Calculated properties

Task: estimate the PET-OMat-S (machine-learned potential) result for double perovskite ReCoSr2O6.
Answer: atomic volume 12.7 Å^3/atom
In experiments on ReCoSr2O6 (I4/m), the volume is 12.30 Å³/atom (diffraction).

Task: estimate the PET-OMat-S (machine-learned potential) result for Ba2Mo3O8 (barium molybdenum oxide) (C2/m).
Answer: atomic volume 16.3 Å^3/atom

Task: estimate the PET-OMAD-S (machine-learned potential) result for Au4In3Sn3Sb2 (gold indium tin antimonide) (R3m).
Answer: atomic volume 24.6 Å^3/atom

Q: What does LDA give for intermetallic HfCdMg2 (P4/mmm)?
A: The atomic volume is 19.6 Å^3/atom.

Task: estimate the GGA-PBEsol result for Ag3AlF8 (C222).
Answer: atomic volume 15.4 Å^3/atom

Q: What does r²SCAN give for ordered Sr0.5Ca0.5AgAs0.5P0.5 (P-3m1) (+1.5% biaxial strain in the (0001) plane)?
A: The atomic volume is 23.3 Å^3/atom.

Task: estimate the rev-vdW-DF2 result for SeS (P1) (remark: doubtful: it relaxed to a cell whose proportions differ from the given one's by over 8%).
Answer: atomic volume 24.2 Å^3/atom

Task: estimate the r²SCAN result for CoPdZrSi2 (cobalt palladium zirconium silicide) (F222) (I-4m2 order).
Answer: atomic volume 14.5 Å^3/atom

Q: What does r²SCAN give for PbSn2ZnTe4 (lead tin zinc telluride) (Pmm2) (at 0.5 GPa)?
A: The atomic volume is 31.5 Å^3/atom.

Q: What does PET-OMAD-S (machine-learned potential) give for CoTi3Hf3SeS (P-6)?
A: The atomic volume is 16.0 Å^3/atom.

Q: What does GGA-PBEsol give for triple perovskite Nb2NiBa3O9 (-1.5% uniaxial strain along [11-20])?
A: The atomic volume is 13.1 Å^3/atom.

Task: estimate the TM result for LaGeNbO6 (P-31c).
Answer: atomic volume 13.3 Å^3/atom

Task: estimate the GGA-PBEsol result for intermetallic MgNi2 (Fd-3m).
Answer: atomic volume 12.7 Å^3/atom
As measured, MgNi2 (P63/mmc) has a volume of 13.29 Å³/atom (diffraction).

Task: estimate the CHGNet 0.3.0 (machine-learned potential) result for V5Ge3 (vanadium germanide) (P63/mcm) (-3% biaxial strain in the (0001) plane).
Answer: atomic volume 13.7 Å^3/atom
Experiment gives unstrained V5Ge3 (P63/mcm) a volume of 14.23 Å³/atom (diffraction).

Q: What does r²SCAN+D3(BJ) give for GaGeS3 (P-31m)?
A: The atomic volume is 20.5 Å^3/atom.

Task: estimate the r²SCAN result for In2GaPBi2 (I-4m2).
Answer: atomic volume 31.8 Å^3/atom

Task: estimate the HSE result for Al2SSe2 (Cc) (-1% uniaxial strain along [001]).
Answer: atomic volume 24.3 Å^3/atom

Q: What does GGA-PBEsol give for LuSbO4 (I41/amd)?
A: The atomic volume is 14.1 Å^3/atom.

Task: estimate the CHGNet 0.3.0 (machine-learned potential) result for CdSnTeSe (P4/mmm) (at 1 GPa).
Answer: atomic volume 28.3 Å^3/atom

Task: estimate the r²SCAN result for intermetallic Hf4Zr2GaBi2 (Amm2).
Answer: atomic volume 22.2 Å^3/atom

Task: estimate the r²SCAN+rVV10 result for ordered CdS0.25Se0.75 (P3m1).
Answer: atomic volume 27.7 Å^3/atom

Task: estimate the PET-OMAD-S (machine-learned potential) result for In2Ga5P7 (indium gallium phosphide) (R3m) (+3% uniaxial strain along [0001]).
Answer: atomic volume 22.0 Å^3/atom

Task: estimate the MACE-MPA-0 (machine-learned potential) result for BaBi (P63/mmc).
Answer: atomic volume 46.2 Å^3/atom

Q: What does rev-vdW-DF2 give for TiMoZrS3Se3 (R3)?
A: The atomic volume is 20.5 Å^3/atom.